Calculated properties

PET-OMAD-S (machine-learned potential) gives monoclinic AuCuSn2 (C2/m) a Voigt–Reuss–Hill shear modulus of 27.72 GPa, an E_VRH of 74.97 GPa, a Poisson's ratio (Voigt–Reuss–Hill average) of 0.353, a longitudinal wave velocity of the polycrystalline aggregate of 3.463 km s⁻¹, a transverse elastic wave velocity in the polycrystal of 1.653 km s⁻¹ and a θ_D from elastic constants of 202.6 K. r2SCAN gives half-Heusler YPdBi a Voigt–Reuss–Hill shear modulus of 42.13 GPa, an E_VRH of 108.8 GPa, a second-order elastic constant C11 of 139.5 GPa, a second-order elastic constant C12 of 60.91 GPa and a second-order elastic constant C44 of 44.12 GPa. MACE-MPA-0 (machine-learned potential) gives monoclinic HfSnSi2O8 (Pm) a Voigt–Reuss–Hill shear modulus of 122.2 GPa, an E_VRH of 309.8 GPa, a Poisson's ratio (Voigt–Reuss–Hill average) of 0.268, a longitudinal wave velocity of the polycrystalline aggregate of 7.694 km s⁻¹, a transverse elastic wave velocity in the polycrystal of 4.330 km s⁻¹ and a θ_D from elastic constants of 660.8 K. MACE-MPA-0+D3(BJ) (machine-learned potential) gives monoclinic LaLuSe3 (P2_1/m) (remark: doubtful: it relaxed to a cell whose proportions differ from the given one's by over 8%) a Voigt–Reuss–Hill shear modulus of 22.17 GPa, an E_VRH of 57.18 GPa, a Poisson's ratio (Voigt–Reuss–Hill average) of 0.289, a longitudinal wave velocity of the polycrystalline aggregate of 3.358 km s⁻¹, a transverse elastic wave velocity in the polycrystal of 1.828 km s⁻¹ and a θ_D from elastic constants of 201.0 K. PBEsol predicts that rock-salt PbTe (Fm-3m) has a Voigt–Reuss–Hill shear modulus of 27.58 GPa, an E_VRH of 68.79 GPa, a second-order elastic constant C11 of 127.1 GPa, a second-order elastic constant C12 of 4.40 GPa and a second-order elastic constant C44 of 15.07 GPa. Experiment gives PbTe (Fm-3m) a shear modulus of 22 GPa (cubic, polycrystal, 293 K), a Young's modulus of 54.1 GPa (rock salt, ultrasonic sound velocity), a C11 of 107.95 GPa (single crystal, 303.2 K), a C12 of 7.7 GPa (300 K) and a C44 of 13.43 GPa (single crystal, 303.2 K). MACE-MPA-0 (machine-learned potential) gives hexagonal TaZr3C4 (P-6m2) a Voigt–Reuss–Hill shear modulus of 68.55 GPa, an E_VRH of 183.9 GPa, a second-order elastic constant C11 of 267.3 GPa, a second-order elastic constant C12 of 213.5 GPa, a second-order elastic constant C13 of 102.9 GPa and a second-order elastic constant C33 of 364.7 GPa. PBE predicts that orthorhombic ordered Cd0.5Zn0.5As2 (F222) has a Voigt–Reuss–Hill shear modulus of 22.43 GPa, an E_VRH of 56.83 GPa, a Poisson's ratio (Voigt–Reuss–Hill average) of 0.267, a longitudinal wave velocity of the polycrystalline aggregate of 3.588 km s⁻¹ and a transverse elastic wave velocity in the polycrystal of 2.023 km s⁻¹. CHGNet 0.3.0 (machine-learned potential) gives IrMnSb (F-43m) (on the lattice of NiMnSb) a Voigt–Reuss–Hill shear modulus of 6.89 GPa, an E_VRH of 20.40 GPa, a second-order elastic constant C11 of 187.9 GPa, a second-order elastic constant C12 of 175.8 GPa, a second-order elastic constant C44 of 7.51 GPa and a Poisson's ratio (Voigt–Reuss–Hill average) of 0.481. vdW-DF-cx+U predicts that HfO2 (Fm-3m) (on the lattice of CeO2) has a Voigt–Reuss–Hill shear modulus of 39.35 GPa, an E_VRH of 100.8 GPa, a second-order elastic constant C11 of 307.8 GPa, a second-order elastic constant C12 of -39.25 GPa and a second-order elastic constant C44 of 4.15 GPa. Experimentally, unstrained HfO2 (P21/c) has a shear modulus of 109.2 GPa (powder, sonic resonance at room temperature). Experimentally, unstrained HfO2 (monoclinic, P21/c) has a Young's modulus of 246 GPa (ceramic, 298 K). EAM (force field) gives B2 CoAl (Pm-3m) (on the lattice of CoFe) a Voigt–Reuss–Hill shear modulus of 70.94 GPa, an E_VRH of 195.5 GPa, a second-order elastic constant C11 of 299.3 GPa, a second-order elastic constant C12 of 249.9 GPa, a second-order elastic constant C44 of 138.7 GPa and a Poisson's ratio (Voigt–Reuss–Hill average) of 0.378. Experiment gives unstrained CoAl (B2, Pm-3m) a Young's modulus of 294 GPa. PET-OMat-S (machine-learned potential) predicts that orthorhombic CuHfTiSb3 (Pmm2) has a Voigt–Reuss–Hill shear modulus of 44.16 GPa, an E_VRH of 114.0 GPa, a Poisson's ratio (Voigt–Reuss–Hill average) of 0.291, a longitudinal wave velocity of the polycrystalline aggregate of 4.152 km s⁻¹, a transverse elastic wave velocity in the polycrystal of 2.254 km s⁻¹ and a θ_D from elastic constants of 272.0 K. MACE-MPA-0 (machine-learned potential) gives rhombohedral ordered HfS1.75Te0.25 (R3m) a Voigt–Reuss–Hill shear modulus of 23.06 GPa, an E_VRH of 57.62 GPa, a second-order elastic constant C11 of 66.51 GPa, a second-order elastic constant C12 of 21.46 GPa, a second-order elastic constant C13 of 22.07 GPa and a second-order elastic constant C33 of 82.19 GPa.